| Formula | Space group | Case | Functional | Remark | Result | experimental value |
|---|---|---|---|---|---|---|
| trigonal Zr2Sn2S7Se | P3m1, trigonal | - | optB86b-vdW | - | theoretical widest gap near the Fermi level 0.435 eV; theoretical gap between filled and empty levels 0.435 eV | - |
| orthorhombic CaPbZr2O6 | Pmm2, orthorhombic | - | DFT (PBEsol) | - | volume 14.2 Å³/atom | - |
| tetragonal La2Sb | I4/mmm, tetragonal | (100) facet, thickness t = 9.3 Å | DFT (PBEsol) | - | density of states within about 0.2 eV of the Fermi level 1.324 states/eV per atom | - |
| orthorhombic PbZr2SnO8 | Cmm2, orthorhombic | - | TPSS | doubtful: it includes the strain energy of another functional's geometry | formation energy -2.36 eV/atom | - |
| rhombohedral ordered AlSe0.5S0.5 | R3m, rhombohedral | nanosheet, 2L | PBE+D3(BJ) | - | cleavage energy 0.28 J/m2 | - |
| HfSTe | P3m1 | sheet, 2 layers | PBE+D3(BJ) | - | mean distance to the nearest neighbour 2.653 Å; height between the outermost atoms 9.498 Å; mean spacing of the layers 6.265 Å | - |
| monoclinic Zn3CdS3Se | Cm, monoclinic | - | DFT (PBEsol) | - | mean distance from Zn to its 4 nearest neighbours 2.370 Å; mean distance from Cd to its 4 nearest neighbours 2.511 Å | - |
| monoclinic SnGeS2Se2 | Pm, monoclinic | nanosheet, number of layers: 1 | r²SCAN+rVV10 | doubtful | ionization energy 6.38 eV | - |
| Hf3SnSe2S6 | C2/m | - | PBE+D3(BJ) | - | volume 22.8 Å³/atom | - |
| tetragonal GdFe2Ge2 | I4/mmm, tetragonal | (100) facet, thickness t = 6.0 Å | DFT (PBEsol) | - | net magnetic moment 2.09 μB/atom | - |
| Sb2AsClBr2 | Pmn21 | sheet, 2 layers | HSE06@PBE | doubtful: the cells may differ in a second way, such as a distortion that only some of them made, so their differences needn't come from the stated change | ionization energy 5.76 eV | - |
| tetragonal rutile VO2 | - | (100) facet, thickness t = 11.3 Å | DFT (PBE) | doubtful: it includes the strain energy of another functional's geometry | surface energy 0.56 J/m2 | - |
| NaCl-type RbH | - | (110) facet, thickness t = 6.3 Å | DFT (PBEsol) | - | electron affinity 1.15 eV | - |
| orthorhombic LiHS | Pmc2_1, orthorhombic | - | DFT (PBEsol) | - | lattice constant a 6.109 Å; lattice constant b 3.865 Å; lattice constant c 7.725 Å | a = 6.149, b = 3.938, c = 7.834 Å (diffraction, on the paper's own axes) |
| rhombohedral Mo2N | R-3m, rhombohedral | (10-11) facet, thickness t = 12.3 Å | WC | - | density of states within about 0.2 eV of the Fermi level 0.613 states/eV per atom | - |
| corundum-type Ti2O3 | R-3c, rhombohedral | (0001) facet, thickness t = 7.0 Å | DFT (PBE) | - | density of states within about 0.2 eV of the Fermi level 1.263 states/eV per atom | - |